First-principles data

KIr$_{4}$O$_{8}$ (I4/m, No. 87) by PBE → length of lattice vector a 10.06 Å, lattice parameter c 3.206 Å [lab value: a = 10.049, c = 3.15 Å (110 K, diffraction)]
CoCu$_{3}$ (R$\bar{3}$m, No. 166), (11$\bar{2}$0) facet, film 7.5 angstroms in thickness by PBEsol → computed band gap E$_{g}$ 0.0 eV
In$_{2}$TeSe (Cm, No. 8), two-dimensional crystal, 2 ML by PBE+D3(BJ) → cleavage energy E$_{cl}$ 0.3 J m⁻²
In2GaAlN4 (I-4), neutral Al vacancy, 32-atom cell by PBEsol → average outward displacement of the defect's nearest neighbors 0.255 Å, maximum change in position of a host atom 0.255 Å